DFT results

We ran GW (G0W0@PBE) on ScAlN2 (space group #123) (under biaxial strain of +1% in the (001) plane) and found that its calculated bandgap energy is 1.8 eV.

We ran HSE06 on B3N2As (space group #194) (lattice fixed to that of B3N2P) and found that its calculated bandgap energy is 0.3 eV.

We ran GW (G0W0@PBE) on rock-salt NaBr (space group Fm-3m) and found that its calculated bandgap energy is 6.8 eV. As measured, it has a band gap of 7.1 eV.

When AlB3N4 (space group #115) (under biaxial strain of +1.5% in the (110) plane) is calculated with GFN1-xTB (tight binding), the calculated bandgap energy is 1.9 eV.

We ran HSE06@PBE on Al2Ga2PSb3 (space group Amm2) (at 0.5 GPa) and found that its calculated bandgap energy is 0.8 eV.

We ran MS2 on CsGa7 (space group #166) (-4.5% uniaxial strain parallel to [1-100]) and found that its calculated bandgap energy is 0.0 eV.

We ran PBE on InAlN2 (space group #156) ([1-100], [0001] shear strain component = +1.2%) and found that its calculated bandgap energy is 0.3 eV. When Al0.5In0.5N (alloy, wurtzite, P63mc) is measured, the optical gap is 2.56 eV (film, sputtered on sapphire, degenerate n-type 10^20-10^21 cm-3, Burstein-Moss shifted).

We ran HSE06 on a free-standing 2D crystal of HfZr3S8 and found that its calculated bandgap energy is 2.0 eV.

We ran GW (G0W0@PBE) on tetragonal BTO (space group #99) ([110], [001] shear strain component = +3.6%) (remark: doubtful: the cells may differ in a second way, such as a distortion that only some of them made, so their differences needn't come from the stated change) and found that its calculated bandgap energy is 3.7 eV. As measured, unstrained BaTiO3 (perovskite, P4mm) has a band gap of 3.3 eV (approximate).

When CdI2-type tin(IV) selenide ([1-100], [11-20] shear strain component = +4.5%) is calculated with GW (G0W0@PBE), the calculated bandgap energy is 0.6 eV. Experimentally, unstrained SnSe2 (P-3m1) has a band gap of 1.31 eV (indirect absorption edge at 5-300 K).

When Al3P2As (space group Imm2) is calculated with HSE06@PBE, the calculated bandgap energy is 2.2 eV.

When ilmenite magnesium metastannate is calculated with r²SCAN+D3(BJ), the calculated bandgap energy is 3.6 eV. In experiments on MgSnO3 (phase not stated), the optical gap is 3.38 eV (film, direct allowed, spray-deposited from 1:1 Mg:Sn solution, annealed at 500 C, Tauc plot).

When Ga2AlSb3 (space group #6) (uniaxially strained by +2% along [001], zero transverse strain) is calculated with r2SCAN, the calculated bandgap energy is 0.5 eV.

When MgIn2HfO6 (space group #164) (+1.5% uniaxial strain parallel to [11-20]) is calculated with r²SCAN+D3(BJ)-ATM, the calculated bandgap energy is 1.9 eV.

When a free-standing 2D crystal of hafnium diselenide (HfSe2) is calculated with PBE, the calculated bandgap energy is 0.7 eV.

We ran HSEsol on KYSn2O6 (space group Amm2) and found that its calculated bandgap energy is 3.1 eV.

We ran PBE on a free-standing 2D crystal of ZrSn2S5Se and found that its calculated bandgap energy is 0.8 eV.

When Na9Sn4 (space group #63) is calculated with r²SCAN+rVV10, the calculated bandgap energy is 0.0 eV.

When silicon carbide (SiC) (space group #187) is calculated with HSE06@PBE, the calculated bandgap energy is 2.4 eV. In the lab, SiC (6H, P63mc) shows a band gap of 2.86 eV (300 K).

When a free-standing 2D crystal of AsSbSeTe2 is calculated with HSE06, the calculated bandgap energy is 0.9 eV.

We ran PBE on a free-standing 2D crystal of SnBiSbTe4 and found that its calculated bandgap energy is 0.7 eV.

When 2H-molybdenum ditelluride (space group #194) is calculated with HSE06@PBE, the calculated bandgap energy is 1.1 eV. In the lab, it shows a band gap of 0.88 eV (2H, 300 K, infrared measurement at ambient conditions).

We ran HSEsol on ScIn2Al3N6 (space group #156) and found that its calculated bandgap energy is 1.8 eV.

We ran PBEsol on Cu2CoSiTe4 (space group #121) (remark: not the ground state) and found that its calculated bandgap energy is 0.0 eV.